Computed values

rhombohedral CuGaO2 (copper(I) gallium oxide) in R3m, pressurized to 1.5 GPa by PBE+D3 → density of states within about 0.2 eV of the Fermi energy 0.388 states/eV per atom, mean Fermi speed 1.691 10⁵ m/s
LiTi3O4 in Cmmm by DFT-r2SCAN → density of states within about 0.2 eV of the Fermi energy 0.428 states/eV per atom
monoclinic VTi3Si2Ge2 in Pm by LAK → density of states within about 0.2 eV of the Fermi energy 0.474 states/eV per atom
ThAu in Cmcm by DFT (LDA) → density of states within about 0.2 eV of the Fermi energy 1.127 states/eV per atom, mean Fermi speed 3.092 10⁵ m/s
WC-type vanadium(III) nitride in P-6m2 by DFT-PBEsol (remark: doubtful) → density of states within about 0.2 eV of the Fermi energy 0.154 states/eV per atom
Ta5As4 in I4/m by DFT-PBE → density of states within about 0.2 eV of the Fermi energy 0.362 states/eV per atom
NbAsI in P3m1 by DFT-PBE → density of states within about 0.2 eV of the Fermi energy 0.777 states/eV per atom, mean Fermi speed 3.603 10⁵ m/s
CoNiAl2 in P4/mmm by DFT-r2SCAN → density of states within about 0.2 eV of the Fermi energy 0.509 states/eV per atom, mean Fermi speed 4.049 10⁵ m/s
cubic CrSi (chromium monosilicide) in P213, +1.5% uniaxial deformation along [111], cell otherwise fixed by DFT-PBE → density of states within about 0.2 eV of the Fermi energy 1.057 states/eV per atom
monoclinic molybdenum iridium germanide (MoIrGe2) in P21, biaxially strained by -1.6% in the (001) plane by DFT-PBE → density of states within about 0.2 eV of the Fermi energy 0.613 states/eV per atom
trigonal gold aluminum oxide (AuAlO2) in P3m1 by PBE+D3(BJ) (remark: doubtful) → density of states within about 0.2 eV of the Fermi energy 0.428 states/eV per atom
cubic intermetallic MnCoPb in F-43m by DFT-PBE → density of states within about 0.2 eV of the Fermi energy 0.974 states/eV per atom, mean Fermi speed 2.694 10⁵ m/s, spin polarisation of the electronic states near the Fermi level -53.21 %, maximum site-projected spin moment 3.295 Bohr magnetons
orthorhombic intermetallic MgY2NiAg in Cmmm, biaxially strained by +1.5% in the (100) plane by optB88-vdW (remark: doubtful) → density of states within about 0.2 eV of the Fermi energy 0.740 states/eV per atom
hexagonal intermetallic LiZn2 in P6/mmm by PBE+D3(BJ) → density of states within about 0.2 eV of the Fermi energy 0.249 states/eV per atom, mean Fermi speed 10.61 10⁵ m/s
Fe5Co2MnNi2 in P4/mmm, -3% uniaxial strain along [100], other dimensions held by DFT-PBEsol → density of states within about 0.2 eV of the Fermi energy 1.282 states/eV per atom, spin polarisation of the electronic states near the Fermi level -43.72 %, maximum site-projected spin moment 2.619 Bohr magnetons, stress along the uniaxial loading direction (positive for tension) -6.826 GPa
L12 Fe3Ga, -2.4% [001] uniaxial strain by WC → density of states within about 0.2 eV of the Fermi energy 0.429 states/eV per atom, spin polarisation of the electronic states near the Fermi level -37.40 %, maximum site-projected spin moment 2.427 Bohr magnetons, E_strain 0.758 meV per atom, stress along the uniaxial loading direction (positive for tension) -1.069 GPa; vs experiment: unstrained Fe3Ga (Fm-3m): ordered moment = 1.5 μB (for Fe, 298 K, site A)
rhombohedral TiS (titanium monosulphide) in R-3m by DFT-PBE → density of states within about 0.2 eV of the Fermi energy 0.820 states/eV per atom
CsCl-type iron monoaluminide, biaxially strained by -0.8% in the (001) plane by DFT-PBE → density of states within about 0.2 eV of the Fermi energy 1.103 states/eV per atom, mean Fermi speed 3.090 10⁵ m/s, spin polarisation of the electronic states near the Fermi level -74.88 %, maximum site-projected spin moment 0.745 Bohr magnetons, E_strain 1.323 meV per atom, avg. in-plane stress (+ = tension) -2.095 GPa; vs experiment: unstrained FeAl (Pm-3m): ordered moment = 0 μB (for Fe)
orthorhombic BiSb3Se2Te4 in Imm2 by DFT-PBE → density of states within about 0.2 eV of the Fermi energy 0.599 states/eV per atom
LaRu2Cd2B in P4/mmm, +4.5% biaxial strain in the (001) plane by DFT-r2SCAN → density of states within about 0.2 eV of the Fermi energy 0.458 states/eV per atom, E_strain 48.63 meV per atom, avg. in-plane stress (+ = tension) 9.004 GPa
tetragonal Na2Ti2Sb2O in I4/mmm, biaxially strained by +2.4% in the (001) plane by DFT-PBEsol → density of states within about 0.2 eV of the Fermi energy 0.582 states/eV per atom, spin polarisation of the electronic states near the Fermi level -9.99 %, maximum site-projected spin moment 0.200 Bohr magnetons
tetragonal HfZr2CN2 in I4mm by DFT-PBE → density of states within about 0.2 eV of the Fermi energy 0.254 states/eV per atom, free-carrier plasma energy averaged over all directions 6.280 eV, ab-plane unscreened plasma frequency 7.009 eV, Drude plasma energy ħω_p along the c axis 4.481 eV, orientationally averaged ρλ figure of merit 10.76 10⁻¹⁶ Ω m², basal-plane ρλ 8.796 10⁻¹⁶ Ω m²
rhombohedral titanium tantalum niobium nitride (TiTa2Nb2N5) in R3m, pressurized to 8 GPa by revPBE → density of states within about 0.2 eV of the Fermi energy 0.443 states/eV per atom
Pt3SSe5 in R3, +1.5% biaxial strain in the (0001) plane by DFT-PBE (remark: doubtful) → density of states within about 0.2 eV of the Fermi energy 0.197 states/eV per atom
trigonal VHfSSe3 in P3m1 by PBE+D3(BJ) → density of states within about 0.2 eV of the Fermi energy 0.311 states/eV per atom, spin polarisation of the electronic states near the Fermi level 63.34 %, maximum site-projected spin moment 1.139 Bohr magnetons
ZrTe2 (zirconium(IV) telluride), freestanding sheet by DFT-r2SCAN → density of states within about 0.2 eV of the Fermi energy 0.286 states/eV per atom
cubic intermetallic NbW in Pm-3m by DFT (LDA) → density of states within about 0.2 eV of the Fermi energy 0.597 states/eV per atom, mean Fermi speed 8.091 10⁵ m/s
hexagonal Ti6AlBSb in P-6 by DFT-PBE → density of states within about 0.2 eV of the Fermi energy 0.658 states/eV per atom
rhombohedral tantalum niobium tungsten carbide (TaNb2WC4) in R3m by DFT-PBE → density of states within about 0.2 eV of the Fermi energy 0.355 states/eV per atom
trigonal tantalum niobium vanadium nitride (TaNbVN3) in P3m1 by DFT-PBEsol → density of states within about 0.2 eV of the Fermi energy 0.124 states/eV per atom
trigonal intermetallic Co2NiSn6 in P-3m1 by vdW-DF-cx → density of states within about 0.2 eV of the Fermi energy 0.428 states/eV per atom
ZrTi3N4 in C2/m, +3% biaxial strain in the (010) plane, other dimensions held by DFT-PBE → density of states within about 0.2 eV of the Fermi energy 0.457 states/eV per atom, E_strain 32.09 meV per atom, avg. in-plane stress (+ = tension) 15.70 GPa